DFT results

- Cs2H2Te (C2/c, No. 15), biaxially strained by +1% in the (010) plane: HSE06 longest center-to-vertex distance in the Cs coordination polyhedron 4.681 Å, lattice strain Δd/d_0 of the (010) planes -1.707 %
- BaIn2O4 (P2_1/m, No. 11), biaxially strained by -0.8% in the (100) plane: r2SCAN calculated energy band gap 2.81 eV; vs experiment: unstrained BaIn2O4 (monoclinic, P21/c): band gap 2.8 eV (powder, diffuse reflectance)
- Na2Li2MgZnTe4 (Cm, No. 8): PBEsol effective mass of electrons 0.16 m0
- CaSc2FeSe6 (R-3, No. 148): PBEsol E_f -1.18 eV per atom